Simulation summary

When orthorhombic Mo2 Nb1 Ti1 [Imm2, orthorhombic] (under uniaxial strain of +1.6% in the [100] direction) is calculated with PBEsol, the mean atomic volume is 16.0 Å³/atom.
We ran r²SCAN on hexagonal B2 Lu1 Rh3 [P6/mmm, hexagonal] and found that its mean atomic volume is 12.9 Å³/atom.
We ran PET-OMAD-S+D3(BJ) (machine-learned potential) on hexagonal Cd3 Se1 Te2 [P6₃mc, hexagonal] and found that its mean atomic volume is 31.0 Å³/atom.
As measured, unstrained AlN (P63mc) has a volume of 10.43 Å³/atom (diffraction). We ran MEAM (force field) on rock-salt aluminum nitride (-2% isotropic strain within the (111) plane) and found that its mean atomic volume is 8.3 Å³/atom.